Computed values

Formula & Symmetry & System & Functional & Remark & Result & experiment \\
\hline
Cu3As & #223 & - & HSE06 hybrid DFT & doubtful & density of states within about 0.2 eV of the Fermi level 0.079 states/eV per atom & - \\
Co6AlGa & P4/mmm & +1.5% biaxial strain in the (110) plane & GGA-PBEsol & - & density of states within about 0.2 eV of the Fermi level 1.458 states/eV per atom; spin polarisation near the Fermi level -73.02 %; largest spin moment on one atom 1.555 μB; mean in-plane stress, positive in tension 4.094 GPa & - \\
Ir8Ga & #139 & - & GGA-PBEsol & - & density of states within about 0.2 eV of the Fermi level 1.086 states/eV per atom & - \\
TiSe2 & #194 & - & v2-sregTM & - & density of states within about 0.2 eV of the Fermi level 0.343 states/eV per atom & - \\
La3Rh2CdGa2 & #38 & on the lattice of La3Rh2InGa2 & GGA-PBEsol & - & density of states within about 0.2 eV of the Fermi level 0.803 states/eV per atom & - \\
C40 TiSi2 & #180 & +2% biaxial strain in the (10-10) plane, other dimensions held & HSE06 hybrid DFT & - & density of states within about 0.2 eV of the Fermi level 0.317 states/eV per atom; energy relative to the unstrained cell 14.28 meV/atom; mean in-plane stress, positive in tension 7.924 GPa & - \\
PdNiGe2 & #11 & -2.4% uniaxial strain along [001] & BLYP & - & density of states within about 0.2 eV of the Fermi level 0.325 states/eV per atom & - \\
CuSnZn2O4 & #44 & at 4 GPa & rev-vdW-DF2 & - & density of states within about 0.2 eV of the Fermi level 0.315 states/eV per atom & - \\
Hf2Ti2IrCu & P4/mmm & -3.6% biaxial strain in the (001) plane, other dimensions held & DFT-LDA & - & density of states within about 0.2 eV of the Fermi level 0.477 states/eV per atom; energy relative to the unstrained cell 53.93 meV/atom; mean in-plane stress, positive in tension -16.16 GPa & - \\
Ti2Mo2CN & #44 & -3% biaxial strain in the (100) plane & SCAN & - & density of states within about 0.2 eV of the Fermi level 0.805 states/eV per atom & - \\
LiNbPt2 & #123 & +2% biaxial strain in the (001) plane, other dimensions held & HSE06 hybrid DFT & - & density of states within about 0.2 eV of the Fermi level 0.439 states/eV per atom; mean Fermi velocity 7.611 10⁵ m/s & - \\
RhCu7 & P-6m2 & at 10 GPa & TPSS & - & density of states within about 0.2 eV of the Fermi level 0.376 states/eV per atom & - \\
Cu2In & #12 & - & r2SCAN-L & - & density of states within about 0.2 eV of the Fermi level 0.265 states/eV per atom & - \\
NpCuSbO & P4/nmm & - & GGA-PBEsol & - & density of states within about 0.2 eV of the Fermi level 1.516 states/eV per atom; spin polarisation near the Fermi level 87.82 %; largest spin moment on one atom 3.443 μB & - \\
NbMo & Pm-3m & -2% uniaxial strain along [110] & GGA-PBEsol & - & density of states within about 0.2 eV of the Fermi level 0.569 states/eV per atom; mean Fermi velocity 8.546 10⁵ m/s; energy relative to the unstrained cell 4.908 meV/atom; uniaxial stress, positive in tension -4.547 GPa & - \\
SnSeTe & #71 & at 4.5 GPa & GAM & - & density of states within about 0.2 eV of the Fermi level 0.278 states/eV per atom & - \\
WRu3FeSi5 & P4mm & - & OFR2 & - & density of states within about 0.2 eV of the Fermi level 0.434 states/eV per atom & - \\
Ni2AgAl3 & #156 & - & GGA-PBEsol & - & density of states within about 0.2 eV of the Fermi level 0.435 states/eV per atom; shear modulus (Hill average) 47.59 GPa; Young's modulus (Hill average) 127.1 GPa; elastic constant C11 186.2 GPa; elastic constant C12 109.8 GPa; elastic constant C13 75.56 GPa & - \\
Ni2AuCuIn2 & P-6m2 & - & TM & - & density of states within about 0.2 eV of the Fermi level 0.514 states/eV per atom & - \\
NiCuAl2 & Imm2 & +2% biaxial strain in the (001) plane & AM05 & - & density of states within about 0.2 eV of the Fermi level 0.397 states/eV per atom; mean Fermi velocity 6.414 10⁵ m/s & - \\
VFeIrNi & Pmmm & +1% biaxial strain in the (001) plane & HLE17 & doubtful & density of states within about 0.2 eV of the Fermi level 0.667 states/eV per atom; mean Fermi velocity 3.866 10⁵ m/s; spin polarisation near the Fermi level -57.48 %; largest spin moment on one atom 2.887 μB & - \\
K2NiCl4 & #139 & - & MS0 & doubtful: the run may have ended in a false, metastable or unconverged electronic or spin state & density of states within about 0.2 eV of the Fermi level 0.122 states/eV per atom; spin polarisation near the Fermi level 19.71 %; largest spin moment on one atom 0.424 μB & - \\
ZrW2TiC4 & #12 & +1.6% biaxial strain in the (001) plane & r2SCAN meta-GGA & - & density of states within about 0.2 eV of the Fermi level 0.321 states/eV per atom; energy relative to the unstrained cell 10.78 meV/atom; mean in-plane stress, positive in tension 9.359 GPa & - \\
HfNiGa & #189 & +3% uniaxial strain along [0001] & GGA-PBEsol & - & density of states within about 0.2 eV of the Fermi level 0.429 states/eV per atom & - \\
Mn3Si & Fm-3m & -0.5% uniaxial strain along [111] & v2-sregTM & - & density of states within about 0.2 eV of the Fermi level 0.561 states/eV per atom; mean Fermi velocity 2.432 10⁵ m/s; spin polarisation near the Fermi level -58.11 %; largest spin moment on one atom 1.469 μB & unstrained Mn3Si (DO3, Fm-3m): ordered moment 0.19 μB (for Mn, A,C site) \\
In4AlN3As2 & Cm & on the lattice of In4AlN3P2 & HSE06 hybrid DFT & - & density of states within about 0.2 eV of the Fermi level 0.039 states/eV per atom & - \\
Zr2NbB4 & #71 & on the lattice of Ti2NbB4 & GGA-PBEsol & - & density of states within about 0.2 eV of the Fermi level 0.334 states/eV per atom & - \\
Ru3Pt & #44 & +4.5% shear strain between [100] and [010] & MS-PBEl & - & density of states within about 0.2 eV of the Fermi level 1.020 states/eV per atom; mean Fermi velocity 3.920 10⁵ m/s & - \\
Ta4IrZn3 & #47 & on the lattice of Hf4IrZn3 & GGA-PBEsol & - & density of states within about 0.2 eV of the Fermi level 1.012 states/eV per atom & - \\
Cr2Hf2C3 & #160 & - & SG4 & - & density of states within about 0.2 eV of the Fermi level 0.316 states/eV per atom & - \\
Ag2SnSbTe4 & #10 & - & LDA (VWN) & - & density of states within about 0.2 eV of the Fermi level 0.286 states/eV per atom & - \\
Ca2FeMoO6 & #123 & - & vdW-DF & - & density of states within about 0.2 eV of the Fermi level 0.260 states/eV per atom; spin polarisation near the Fermi level -46.78 %; largest spin moment on one atom 3.378 μB & Ca2FeMoO6 (P21/c): ordered moment 4 μB (for Fe, neutron diffraction) \\